LDA predicts that Ag3AuCd4Sb4 (#215) (remark: doubtful) has a density of states within about 0.4 eV of the Fermi level of 0.345 states/eV per atom. PET-OMat-S (machine-learned potential) gives Ti substituting for Hf in HfSiS (P4/nmm) (under -1% of biaxial strain in the (001) plane, 1 in 8) a substitution energy of 0.46 eV. r2SCAN+D3(BJ)-ATM predicts that a sheet of TaWS4 (Cm) (2 layers) has a density of states within about 0.2 eV of the Fermi level of 0.350 states/eV per atom. HSE06@PBE gives a (001) slab of scrutinyite-type tin dioxide (slab thickness = 5.2 Å) an ionization potential of 8.63 eV. As measured, SnO2 (rutile, P42/mnm) has an ionisation energy of 8.5 eV. EAM (force field) predicts that CoNi2Cu2 (#139) has a volume of 11.3 Å³/atom. RPBE gives InGaN2 (Cm) a calculated band gap of 0.59 eV. When In0.5Ga0.5N (alloy, wurtzite, P63mc) is measured, the band gap is 1.75 eV (film, 295 K, optical absorption). PBEsol+D3(BJ) predicts that a neutral Sn-on-Ge antisite (next to 1 S and 5 Se) in SnGeSSe3 (Pm) (24-atom cell, from the pure elements) (remark: doubtful: it includes the strain energy of another functional's geometry) has a formation energy of -0.70 eV. r2SCAN+rVV10 predicts that Re3MoTe8 (#6) has a density of states within about 0.4 eV of the Fermi level of 0.430 states/eV per atom. PBEsol predicts that a (0001) slab of CaMg2Sb2 (#164) (slab thickness = 7.5 Å) has an electron affinity of 2.58 eV. PW91 predicts that PtSe2O5 (#15) (remark: doubtful: it includes the strain energy of another functional's geometry) has a formation energy of -0.65 eV/atom. PBE predicts that a (010) slab of GeSi2N4 (#11) (slab thickness = 7.4 Å) has an electron affinity of 4.72 eV. SevenNet-0 (machine-learned potential) gives a neutral Hf vacancy (site 1 of 2) in TiHf2NbO8 (#47) (36-atom supercell, referenced to the pure elements) a formation energy of 8.36 eV. PET-OMat-S (machine-learned potential) predicts that ordered Cs0.5Li0.5Br (#129) has a volume of 34.7 Å³/atom. PBE gives AlIn3Ga2Te4S4 (#6) (remark: doubtful: the cell and its end members may not have kept one structure) an energy of mixing from In2GaTe2S2 and Al2GaTe2S2 in the Pm structure of 1.629 meV/atom. r²SCAN gives Ce3HfO8 (#221) (remark: doubtful: it includes the strain energy of another functional's geometry) a formation energy of -3.74 eV/atom. PBE predicts that the (11-20) surface of YAlInN3 (P3m1) (6.5 Å film) has an electron affinity of 3.57 eV. PBE+D3(BJ) predicts that a neutral S vacancy (site 1 of 3) in SnGeS3Se (#156) (24-atom supercell) has a mean outward shift of the defect site's first shell of neighbours of 0.109 Å and a largest shift of a host atom of 0.452 Å. PET-OMat-S (machine-learned potential) predicts that ScInGe2Sb2Te8 (#160) (remark: doubtful: it includes the strain energy of another functional's geometry) has an energy of mixing from ScGeSbTe4 and InGeSbTe4 in the R3m structure of -0.676 meV/atom. r2SCAN+D4 gives a (11-20) slab of ordered CdS0.6Se0.4 (#166) (slab thickness = 4.0 Å) an electron affinity of 4.21 eV. PBEsol predicts that a (100) slab of TiPtSi2 (#31) (slab thickness = 6.0 Å) has a surface energy of 1.34 J/m2. PBEsol gives the (110) surface of Ti4AgCu (P4/mmm) (4.1 Å film) a density of states within about 0.2 eV of the Fermi level of 1.656 states/eV per atom. PBE predicts that the (11-20) surface of GaAl3P2Sb2 (R3m) (10.4 Å film) has an ionization potential of 4.96 eV. PBE+D3(BJ) predicts that a Re-for-Mo substitution (site 1 of 2) in TaMo3S8 (#187) (1-in-9 replacement) has a density of states within about 0.4 eV of the Fermi level of 0.291 states/eV per atom. r²SCAN predicts that a (100) slab of monoclinic gallium oxide (slab thickness = 12.1 Å) (remark: doubtful: it includes the strain energy of another functional's geometry) has a surface energy of 0.72 J/m2. PBEsol predicts that neutral Pt on the Te site in PtTe (#166) (28-atom supercell) has a density of states within about 0.4 eV of the Fermi level of 0.485 states/eV per atom. PBEsol predicts that Al substituting for Ge (site 2 of 3) in Ge3Si3N8 (Pm) (1 in 6) (remark: doubtful) has a net spin moment of the cell of 0.355 μB and a largest spin moment on one atom of 0.102 μB. PBE gives the (11-20) surface of Ni4InSb (P-6m2) (8.4 Å film) a density of states within about 0.2 eV of the Fermi level of 0.706 states/eV per atom. PBEsol gives InGaAlN3 (#8) a lattice constant a of 12.11 Å, a lattice constant b of 3.263 Å, a lattice constant c of 7.782 Å, a density of 5.681 g/cm³, a mean distance to the nearest neighbour of 1.943 Å and a β of the conventional cell of 105.3 °. r²SCAN gives neutral Zr on the Ta site (site 2 of 2) in ZrTa4C5 (#166) (40-atom supercell) a density of states within about 0.4 eV of the Fermi level of 0.278 states/eV per atom. PBEsol predicts that a (001) slab of MnP-type nickel monosilicide (#62) (slab thickness = 8.3 Å) has a work function of 4.48 eV. In the lab, NiSi (Pnma) shows a work function of 4.82 eV. LDA gives a (100) slab of lithium iron arsenide (#129) (slab thickness = 7.5 Å) (remark: doubtful) a density of states within about 0.2 eV of the Fermi level of 1.077 states/eV per atom. PBE predicts that neutral In on the P site in ordered InP0.5As0.5 (#160) (biaxial ε_∥ = +3% in (0001) ({111} in cubic indices), 28 atoms/cell, μ_i from the pure elements) has a formation energy of 1.80 eV.